formula, space group, system, method, calculated smallest direct gap [eV], expt.
vacancy-ordered double perovskite Rb2PtCl6, Fm-3m, on the lattice of Cs2PtCl6, GW (G0W0@PBE), 4.475, -
Mg3Cd4SeTe6, Cm, +2% biaxial strain in the (001) plane, LAK, 1.953, -
33R-SiC, -, -0.8% uniaxial strain along [0001], GFN1-xTB (tight binding), 3.045, "unstrained SiC (cubic, F-43m): smallest direct gap = 6.0 eV (300 K)"
rutile SnO2, -, +2.4% shear strain between [001] and [100], DFT-PBEsol, 0.872, "unstrained SnO2 (tetragonal, P42/mnm): band gap = 3.6 eV"
BiGaO3, I4/mcm, at 9 GPa, HSE06@PBE, 2.659, -
ordered Mg0.5Zn0.5O, R-3m, -, DFT-r2SCAN, 3.702, "Mg0.5Zn0.5O (alloy, P63mc): band gap = 4.5 eV (film)"
Li2PbMgP2O8, P-3, +1.6% uniaxial strain along [11-20], DFT-PBE, 4.814, -
Sc2LuAlO6, R3, on the lattice of Sc2LaAlO6, DFT-PBE, 4.355, -